DFT results

Mo6SnPb (P4/mmm) was studied in r2SCAN meta-GGA, where its bulk modulus equals 216 GPa.
Within DFT (PBEsol), PtGeO (Pca2₁) is found to have a bulk modulus of 171 GPa.
Fe₃Al₂Sn (P3̄m1) was studied in DFT-LDA, where its bulk modulus equals 201 GPa.
Within DFT (PBEsol), Co₈TiMn₃Ga₄ (Pm3̄m) is found to have a bulk modulus of 214 GPa.
CaAuLi3 (I4mm) was studied in DFT (PBEsol), where its bulk modulus equals 22 GPa.
SnGe₃C₂ (P3m1) was studied in PET-OMat-S (machine-learned potential), where its bulk modulus equals 88 GPa.
CrN2 (P-6m2) was studied in SevenNet-l3i5 (machine-learned potential), where its bulk modulus equals 341 GPa. In the lab, CrN2 (P63/mmc) shows a bulk modulus of 286 GPa (in situ high-pressure X-ray diffraction).
Y4SnBiS2 (P2/m) was studied in PET-OMAD-S (machine-learned potential), where its bulk modulus equals 75 GPa.
Within DFT (PBEsol), RuPt₅ (C2/m) (at 16 GPa) is found to have a bulk modulus of 380 GPa.
Pd₂InTe (P6̄m2) was studied in r2SCAN meta-GGA, where its bulk modulus equals 107 GPa.
Within MACE-MPA-0 (machine-learned potential), Sr₂ZrIrO₆ (C2/m) is found to have a bulk modulus of 152 GPa.
Within HISS, Pd₄NiCuSn₂ (Pmmm) is found to have a bulk modulus of 158 GPa.
Zr₂Nb₂Si₃ (C2/m) was studied in PET-OMat-S (machine-learned potential), where its bulk modulus equals 133 GPa.
Within EAM (force field), NiAg₃Cu₄ (P2/m) is found to have a bulk modulus of 116 GPa.
Within SevenNet-l3i5 (machine-learned potential), 3R-ScAgO₂ is found to have a bulk modulus of 124 GPa.
EuNi₂In₂ (C2/m) was studied in DFT (PBEsol), where its bulk modulus equals 77 GPa.